Computed values

Crystal, Symmetry, System, Theory, Remark, Calculated energy gap [eV], experiment
cesium iridium sulfide (CsIrS2), "R-3m, #166", -, DFT-LDA, -, 1.0, -
Ga6SbAs5, "Cm, #8", -, TASK, -, 0.7, -
AlZr2Au3, P4/mmm, on the lattice of MgZr2Au3, HSE, -, 0.0, -
LaNi2PC, "Cmcm, #63", using the LaNi2PN cell parameters, HSE, -, 0.0, -
rock-salt SrO, -, under uniaxial strain of +1% in the [110] direction, DD-PBE0, -, 5.5, unstrained SrO (Fm-3m): band gap 5.8 eV
indium gallium phosphide (In5GaP6), "P31m, #157", -, DFT-LDA, -, 0.5, -
CsRbK2Au2Sb2, "Pm, #6", -, PBE0, -, 2.2, -
Ca3Al2As4, C2/c, +1.2% biaxial strain in the (010) plane, HSE, -, 1.8, -
yttrium scandium indium nitride (YScIn2N4), "C2/m, #12", -1.2% equibiaxial strain in (001), r²SCAN, -, 2.4, -
nickel platinum silver oxide (NiPtAg2O4), "P2/m, #10", under uniaxial strain of +3% in the [010] direction, HSE, -, 1.9, -
strontium calcium chloride (Sr3CaCl8), "Pm-3m, #221", -, DSH, -, 8.0, -
Ta-Al compound Ta8Al, "I4/mmm, #139", +1% equibiaxial strain in (001), r²SCAN, -, 0.0, -
copper silver chloride (CuAgCl2), "P-4m2, #115", -, GFN1-xTB (tight binding), doubtful: it relaxed to a cell whose proportions differ from the given one's by over 8%, 1.8, -
Sr-Ca-Pt-Ga compound SrCaPt2Ga, "Imm2, #44", -0.5% equibiaxial strain in (010), HSE, -, 0.0, -
rubidium sodium magnesium phosphide (RbNaMg2P2), "P4mm, #99", -, HSE, -, 1.9, -
zircon ScVO4, -, -, GW (G₀W₀@PBE), -, 4.6, "optical gap 3.49 eV (77 K, lowest band of the luminescence excitation spectrum)"